Computed values

[PBE+D3(BJ)] Mo1 Se1 Te1 (space group Pm), freestanding sheet, 1-layer: formation energy per atom = -0.36 eV/atom
[LDA] MgZnCl4 (space group C2/m), sheet, 1 layer (remark: doubtful: it includes the strain energy of another functional's geometry): formation energy per atom = -1.70 eV/atom
[PBEsol] Ge1 Ni3 Pt1 Si1 (space group P3m1): formation energy per atom = -0.42 eV/atom
[PBE] Co3 Ge1 Pt1 Si3 (space group R3): formation energy per atom = -0.40 eV/atom
[PBE] Au2 P2 Pb1 (space group Cmcm): formation energy per atom = -0.15 eV/atom
[PBEsol] As3 Ga6 P2 Sb1 (space group Cm): formation energy per atom = -0.27 eV/atom
[PET-OMat-S (machine-learned potential)] Ge4 Hf1 Si4 Ti1 Zr2 (space group C2): formation energy per atom = -0.48 eV/atom
[PBE] Cs4 I12 Pb1 Sn3 (space group Pm): formation energy per atom = -1.12 eV/atom
[LAK] ScSbSeTe2 (space group R3m) (remark: doubtful: it includes the strain energy of another functional's geometry): formation energy per atom = -0.65 eV/atom
[PET-OMAD-S (machine-learned potential)] Al3 As1 Ga1 P1 Sb2 (space group Pm): formation energy per atom = -0.26 eV/atom
[PBE] GeSi2C2Sn (space group P3m1) (remark: doubtful: it includes the strain energy of another functional's geometry): formation energy per atom = 0.46 eV/atom
[WC] NbNiSi (space group F-43m) (remark: doubtful: it includes the strain energy of another functional's geometry): formation energy per atom = -0.40 eV/atom
[BLYP+D3(BJ)] ilmenite-type MgSnO3 (space group R-3) (remark: doubtful: it includes the strain energy of another functional's geometry): formation energy per atom = -2.29 eV/atom
[revPBE] Hf1 Si4 Ti1 (space group Amm2) (remark: doubtful: it includes the strain energy of another functional's geometry): formation energy per atom = -0.53 eV/atom
[SevenNet-l3i5+D3(BJ) (machine-learned potential)] In6 S1 Se5 (space group Cm): formation energy per atom = -0.51 eV/atom
[rSCAN] Ge1 Si3 (space group Fmm2) (remark: doubtful: it includes the strain energy of another functional's geometry): formation energy per atom = 0.12 eV/atom
[PBE] Al1 Gd1 O3 (space group R-3c): formation energy per atom = -3.27 eV/atom; vs observed: Al1 Gd1 O3 (perovskite, Pnma): formation enthalpy = -1785 kJ/mol, or -3.7001 eV/atom (298 K)
[r2SCAN] W4As4IBr3 (space group Pm) (remark: doubtful: it includes the strain energy of another functional's geometry): formation energy per atom = 0.06 eV/atom
[LDA] Mg1 O2 S3 Zn4 (space group Imm2) (remark: doubtful: it includes the strain energy of another functional's geometry): formation energy per atom = -1.30 eV/atom
[r2SCAN] Pb2SeTe (space group R-3m) (remark: doubtful: it includes the strain energy of another functional's geometry): formation energy per atom = -0.58 eV/atom
[MACE-MPA-0 (machine-learned potential)] FeB-type HfSi (space group Pnma): formation energy per atom = -0.83 eV/atom; vs observed: formation enthalpy = -142 kJ/mol (298 K)
[PBE] Pb2 Pd1 (space group I4/mcm): formation energy per atom = -0.20 eV/atom
[PET-OMat-S (machine-learned potential)] Co1 Ge1 Pt2 Si2 Ti3 (space group Amm2): formation energy per atom = -0.83 eV/atom
[revPBE] Ge1 I2 La1 Y1 (space group R3m), freestanding sheet, 1-layer (remark: doubtful: it includes the strain energy of another functional's geometry): formation energy per atom = -1.28 eV/atom
[rev-vdW-DF2] S2 Se2 Sn1 Ti1 (space group Cm), freestanding sheet, 1-layer: formation energy per atom = -0.73 eV/atom
[PBE] Al3 In1 O6 (space group R3): formation energy per atom = -2.55 eV/atom
[PET-OMAD-S (machine-learned potential)] Hg2 Mg1 S2 Se1 (space group P3m1): formation energy per atom = -0.57 eV/atom
[LAK] WMoS4 (space group Cm), sheet, 1 layer (remark: doubtful: it includes the strain energy of another functional's geometry): formation energy per atom = -0.89 eV/atom
[PBE] HfSi2N4 (space group I-42d): formation energy per atom = -1.14 eV/atom
[PBEsol+D3(BJ)] alpha-Al2O3: formation energy per atom = -3.28 eV/atom; vs observed: formation enthalpy = -399.09 kcal/mol, or -3.4612 eV/atom (corundum (α), 298 K)
[PET-MAD-S 1.6 (machine-learned potential)] D019 LaAl3: formation energy per atom = -0.50 eV/atom; vs observed: formation enthalpy = -176 kJ/mol (powder, direct calorimetry)
[PBE] Pd1 Pt1 Si4 (space group R-3m): formation energy per atom = -0.12 eV/atom